Calculated properties

[HSEsol] GeBiInTe4 (R3m), 2D slab, number of layers: 1: calculated E_gap = 0.35 eV
[PBE] zinc-blende CdTe (F-43m), (110) surface, 6.9 Å film: E_vac − E_VBM = 5.19 eV [measured: ionisation energy = 5.78 eV ((110) face)]
[SevenNet-l3i5 (machine-learned potential)] ordered Ge0.5Si0.5O2(100) (Pmn21), 8.3 Å thick film: surface energy σ = 1.95 J/m^2
[MACE-MPA-0+D3(BJ) (machine-learned potential)] β-AlGaO3: ΔE_mix vs. C2/m Ga2O3 and C2/m Al2O3 = 21.98 meV/atom
[r2SCAN] Ti2ReB2 (P4/mbm): density of electronic states g(E) within roughly 0.4 eV on either side of the Fermi level = 0.270 states/eV per atom
[vdW-DF-cx] WMoIrCo4Cu (Pm): density of electronic states g(E) within roughly 0.4 eV on either side of the Fermi level = 0.910 states/eV per atom
[r2SCAN] L10 NiFe(110), 7.0 Å thick film: magnetization M = 1.78 Bohr magnetons per atom
[PBEsol] PdMg3(111) (Pm-3m), 4.8 Å thick film: surface energy σ = 0.92 J/m^2
[PBEsol] InGa2Al3As6 (Pm), neutral vacancy on the arsenic sublattice (V_As) (site 3 of 6), 24-site supercell, all Δμ = 0 relative to the elemental phases (remark: doubtful): defect formation enthalpy ΔHf = 2.78 eV
[HSE06@PBE] MgZnO2 (P3m1), (11-20) surface, 9.8 Å film: E_vac − E_VBM = 7.22 eV
[WC] FeSb2 (iron diantimonide) (Pnnm), (001) surface, 7.8 Å thick film (remark: doubtful): density of electronic states g(E) within roughly 0.2 eV on either side of the Fermi level = 0.870 states/eV per atom
[vdW-DF-C09] LiFeP (P4/nmm), neutral vacancy on the phosphorus sublattice (V_P), simulation box of 24 atoms: density of electronic states g(E) within roughly 0.4 eV on either side of the Fermi level = 0.542 states/eV per atom, DOS spin polarization near EF = -26.75 %, net spin magnetic moment per cell = 5.738 μ_B, largest atomic spin magnetic moment = 1.649 μ_B
[PBEsol] D03 triiron silicide(110), 5.9 Å thick film: mean nearest-neighbor separation = 2.391 angstrom, film thickness (nucleus to nucleus) = 3.995 angstrom, shortest nearest-neighbor distance = 2.377 angstrom
[HSE06] Al2NP(11-20) (P3m1), 5.2 Å thick film: E_vac − E_CBM = 3.60 eV
[PBEsol] MgAgN(010) (Pnma), 5.4 Å thick film: mean nearest-neighbor separation = 2.157 angstrom, film thickness (nucleus to nucleus) = 3.625 angstrom, shortest nearest-neighbor distance = 2.101 angstrom
[RPBE] In4AlAs5 (R3m), (11-20) surface, 6.5 Å film: E_vac − E_CBM = 4.22 eV